DFT-LDA predicts that a 2D sheet of ordered GeSe$_{0.5}$Te$_{0.5}$ [Pmc2$_1$] (3-layer-thick film) (remark: doubtful: the cells may differ in a second way, such as a distortion that only some of them made, so their differences needn't come from the stated change) has a calculated band gap of 0.34 eV.
r2SCAN+SOC gives the (311) surface of BaBi3 [Pm-3m] (6.1 Å film) a calculated band gap of 0.00 eV.
HSE06 hybrid DFT predicts that BaMn2Ge2 [I4/mmm] has a calculated band gap of 0.00 eV.
When bulk RbVO3 (Pbcm) is measured, the band gap is 3.1 eV (powder, 295 K, diffuse reflectance). DFT (PBEsol) gives the (010) surface of rubidium metavanadate (RbVO$_3$) [Pbcm] (11.3 Å thick) a calculated band gap of 2.88 eV.
rMS-RPBEl predicts that the ordered SrMg$_{0.5}$Zn$_{0.5}$(110) surface [P4/mmm] (8.2 Å thick) has a calculated band gap of 0.00 eV.
DFT (PBEsol) gives the NbNi(101) surface [P4/mmm] (13.2 Å thick) a calculated band gap of 0.00 eV.
DFT (PBEsol) predicts that the HgBiAs(11$\bar{2}$0) surface [R3m] (8.0 Å thick) has a calculated band gap of 0.56 eV.
PBEsol+DMFT predicts that the Co$_4$Pt$_3$(001) surface [I4/mmm] (12.5 Å thick) has a calculated band gap of 0.00 eV.
HSE06 hybrid DFT predicts that the RhAl$_8$(001) surface [I4/mmm] (7.9 Å thick) has a calculated band gap of 0.00 eV.
N12-SX predicts that MgTiN$_2$ [R$\bar{3}$m] has a calculated band gap of 1.29 eV.
DFT (PBEsol) predicts that a sheet of W2O3I4 [C2/m] (1 layer) has a calculated band gap of 0.00 eV.
HSE06+D3 predicts that a 2D sheet of SrBi$_2$O$_4$ [R$\bar{3}$m] (number of layers: 1) has a calculated band gap of 3.87 eV.
HISS+SOC predicts that the BaMgSi(010) surface [Pnma] (9.5 Å thick) has a calculated band gap of 0.59 eV.
r2SCAN meta-GGA gives the Rb$_2$MnCu$_2$Te$_4$(110) surface [C2/m] (7.6 Å thick) a calculated band gap of 0.00 eV.
HSE06 hybrid DFT gives the Hf$_5$C$_4$N(100) surface [C2/m] (14.1 Å thick) a calculated band gap of 0.00 eV.
HSE06 hybrid DFT gives a (0001) film of Cr3N2 (about 7 Å thick, with C for the outermost N) a calculated band gap of 0.00 eV.
HSEsol predicts that a 2D sheet of HfTi$_2$Se$_6$ [P$\bar{3}$1m] (number of layers: 1) has a calculated band gap of 0.46 eV.
HSE06 hybrid DFT gives the (100) surface of CsRbSb2S4 [C2] (7.9 Å film) a calculated band gap of 2.79 eV.
HSE06 hybrid DFT gives La$_5$Nb$_2$O$_{12}$ [C2/m] a calculated band gap of 0.00 eV.
HSE06 hybrid DFT gives the KTlCdSnTe$_4$(010) surface [I222] (12.6 Å thick) a calculated band gap of 2.04 eV.
r2SCAN+SOC gives ZrHf$_2$S [Cmcm] a calculated band gap of 0.00 eV.
rev-vdW-DF2 predicts that Sn$_4$S$_4$TeSe$_3$ [Pm] has a calculated band gap of 0.00 eV.
HSE06 hybrid DFT predicts that the ZrRhCuIn(110) surface [F$\bar{4}$3m] (9.1 Å thick) has a calculated band gap of 0.00 eV.
HSE06 hybrid DFT gives the Cs$_2$Cd$_2$OSe$_2$(010) surface [C2/m] (6.5 Å thick) a calculated band gap of 2.54 eV.
DFT (PBEsol) predicts that SiGeBi$_6$O$_{14}$ [C2] has a calculated band gap of 0.00 eV.
HISS predicts that Si$_4$CGe$_3$ [Cm] has a calculated band gap of 0.00 eV.
HISS predicts that BeCdSSe [P3m1] has a calculated band gap of 2.46 eV.
SOGGA gives the (11-20) surface of Ru2Ir2Co [R3m] (9.3 Å film) a calculated band gap of 0.00 eV.
DFT (PBEsol) predicts that the (010) surface of CaZnAs [C2/m] (8.4 Å film) has a calculated band gap of 0.47 eV.
HSE12+SOC predicts that the Ba$_3$MgGe$_2$(010) surface [Ibam] (23.0 Å thick) has a calculated band gap of 0.64 eV.
HSE06 hybrid DFT gives the (10-10) surface of Sc4RuZnGa2 [R-3m] (5.3 Å film) a calculated band gap of 0.00 eV.
rev-vdW-DF2 gives CaPtAl [Pbcm] a calculated band gap of 0.00 eV.